First-principles data

Compound, Space group, System, Functional, Remark, Theoretical smallest direct gap [eV], experimental value
tetragonal Tl4PbTe3, "I4/mcm, no. 140", -, DFT-PBEsol, doubtful: the gap is so narrow that the bands may be crossed or inverted, 0.076, "band gap 0.19 eV (tetragonal, single crystal, ellipsometry / UV-vis diffuse reflectance)"
cubic K3TeF, "Pm-3m, no. 221", -1.2% isotropic strain within the (001) plane, PBE+D3, doubtful, 2.561, -
Rh2O3(II)-type Ga2O3, -, +1.2% isotropic strain within the (001) plane, HSE06@PBE, -, 4.005, "unstrained Ga2O3 (β, C2/m): smallest direct gap 4.9 eV (ARPES)"
monoclinic Sc5InN6, "P2/m, no. 10", -, DFT (r2SCAN), -, 0.913, -